AgTeF6 (space group Fm-3m), +2.4% biaxial strain in the (111) plane, other dimensions held by PBEsol => lowest Γ-point phonon frequency excluding acoustic modes (imaginary reported as negative) 59.55 1/cm
CaHfCu4Al2 (space group P-6m2) by MACE-MPA-0 (machine-learned potential) => bulk modulus B 75 GPa
WTiGe2Si2 (space group C2) by MACE-MPA-0 (machine-learned potential) (remark: without LO-TO splitting) => ω_max(Γ) 356 1/cm
InAuS2 (space group I-42d) by r2SCAN (remark: without LO-TO splitting) => ω_max(Γ) 312 1/cm
SnBa2O4 (space group Pbam) by r2SCAN (remark: without LO-TO splitting) => ω_max(Γ) 585 1/cm
TlCuSSe (space group I212121) by PBEsol => ΔEf -0.23 eV per atom
Zr4Ta4Ag3Au (space group I4mm) by EAM (force field) (remark: doubtful: it relaxed to a cell whose proportions differ from the given one's by over 8%) => S-wave velocity of the polycrystalline material 1.913 km s⁻¹, ΘD (elastic) 237.8 K
AuV2Ti2 (space group I4/mmm) by r2SCAN => density 8.568 g/cm^3, mean distance to the closest neighbouring atom 2.668 Å, lattice parameter along the a axis 3.118 Å, c-axis lattice parameter 15.73 Å, ⟨dNN⟩ (Au site, 8-fold coordination) 2.804 Å
SnGe5S2Te4 (space group Cm) by HSE06 => cell volume per atom 26.4 A^3/atom
Ra2LaMoO6 (space group Fm-3m), -1.5% biaxial strain in the (001) plane by r2SCAN (remark: without LO-TO splitting) => ω_max(Γ) 779 1/cm
TiHfSi2 (space group Amm2) by PET-MAD-S 1.6 (machine-learned potential) => cell volume per atom 15.9 A^3/atom
BiNb6Sb (space group Pm-3) by PET-OMAD-S (machine-learned potential) => S-wave velocity of the polycrystalline material 2.718 km s⁻¹, ΘD (elastic) 342.8 K
MgTe2 (space group Pnnm) by DD-r2SCANH => calculated energy gap 1.50 eV
Au2AgGa (space group I4/mmm), on the lattice of Pt2AgGa by PBEsol (remark: without LO-TO splitting) => ω_max(Γ) 209 1/cm
Ti2S3Se (space group C2/m) by r2SCAN+D3(BJ) => calculated energy gap 0.00 eV
Ta2Ti2C3 (space group R3m) by HSE06 => ΔEf -0.80 eV per atom
Zn2CaO3 (space group Immm) by PBEsol => lowest Γ-point phonon frequency excluding acoustic modes (imaginary reported as negative) -125.1 1/cm
Pb2AlYMg (space group P3m1) by LDA => cell volume per atom 26.1 A^3/atom
Al8Ge (space group I4/mmm) by PET-MAD-S 1.6 (machine-learned potential) (remark: without LO-TO splitting) => ω_max(Γ) 285 1/cm
Al3GaN4 (space group P-43m), -1.5% biaxial strain in the (111) plane by HSE06 => calculated energy gap 4.61 eV [experimental value: Al0.75Ga0.25N (alloy, wurtzite, P63mc): band gap = 5.25 eV (film, 300 K, deep-UV photoluminescence)]
Ga2InSbAs2 (space group Cm) by PET-OMat-S (machine-learned potential) => ΘD (elastic) 258.8 K
Tl4AsBi3 (space group P-43m) by PBEsol+D3 (remark: doubtful: it includes the strain energy of another functional's geometry) => ΔEf 0.23 eV per atom
pyrochlore Ti2Lu2O7 (space group Fd-3m), +1% biaxial strain in the (001) plane, other dimensions held by r2SCAN => calculated energy gap 3.05 eV
C15 Co2Nb (space group Fd-3m), +3% uniaxial strain along [111], other dimensions held by PBEsol => D(E) averaged from about 0.2 eV below to about 0.2 eV above EF 1.635 states/eV per atom, energy difference ΔE with respect to the unstrained lattice 14.80 meV atom⁻¹, axial stress under uniaxial loading (tensile positive) 12.14 GPa
CdK3H5 (space group I4/mcm) by r2SCAN => reciprocal of the direction-averaged inverse hole effective mass 2.453 m0
GaInZn4Au2La2 (space group C222) by HSE06 => cell volume per atom 21.1 A^3/atom
YLiS2 (space group P-3m1) by r2SCAN => cell volume per atom 20.7 A^3/atom
ZnP2 (space group Pna21) by HSEsol+SOC => cell volume per atom 19.4 A^3/atom [experimental value: ZnP2 (P41212): volume = 19.99 Å³/atom (diffraction)]
Cr3Si-type PtV3 by BLYP (remark: without LO-TO splitting) => ω_max(Γ) 245 1/cm
TiTaSi (space group I4/mmm) by RPA@r2SCAN => ΔEf -0.53 eV per atom
HfIr2In (space group Fm-3m) by HSE06 (remark: doubtful: it includes the strain energy of another functional's geometry) => ΔEf -0.77 eV per atom
ε-InSe (space group P-6m2), +2.4% biaxial strain in the (0001) plane by rev-vdW-DF2 => lowest Γ-point phonon frequency excluding acoustic modes (imaginary reported as negative) 23.34 1/cm